Calculated properties

SCAN gives A15 V3Pd [Pm-3n] (remark: doubtful) a DOS within ~0.2 eV of E$_{F}$ of 1.475 states/eV per atom. BEEF-vdW gives Co$_{4}$Pd$_{3}$Ni$_{3}$ [P3m1] (uniaxial strain ε = +1% along [11-20]) a DOS within ~0.2 eV of E$_{F}$ of 1.157 states/eV per atom, a spin polarization near the Fermi level of -71.41 % and a highest spin magnetic moment among all atomic sites of 1.851 μB. Experiment gives C10H6Cl2N2S2 (P-1) a volume of 12.72 Å³/atom (153 K, diffraction). HSE06+D3 predicts that C$_{10}$H$_{6}$Cl$_{2}$N$_{2}$S$_{2}$ [P-1] has a volume per atom of 13.0 Å^3/atom. DD-r2SCANH predicts that C$_{14}$H$_{12}$O$_{8}$S$_{4}$ [P-1] (uniaxial strain ε = -1% along [001]) has a calculated electronic band gap of 2.79 eV. RS-DDH predicts that Cd2SeTe [P3m1] (+1.5% shear strain between [0001] and [11-20]) has a calculated electronic band gap of 1.08 eV. GAM gives In$_{5}$P$_{2}$N$_{2}$Sb [C2] a formation energy from the elements of 0.23 eV/atom. HSE06 gives NaIF$_{6}$ [R-3m] a calculated smallest valence-to-conduction band gap at the same k-point of 5.024 eV, a hole eff. mass (directional harmonic avg.) of 3.517 m_e and a median optical excitation energy of 9.204 eV. r2SCAN gives In$_{2}$NP [P3m1] (P3m1 ordered phase, 12% dissimilar pairs) a formation energy from the elements of -0.08 eV/atom.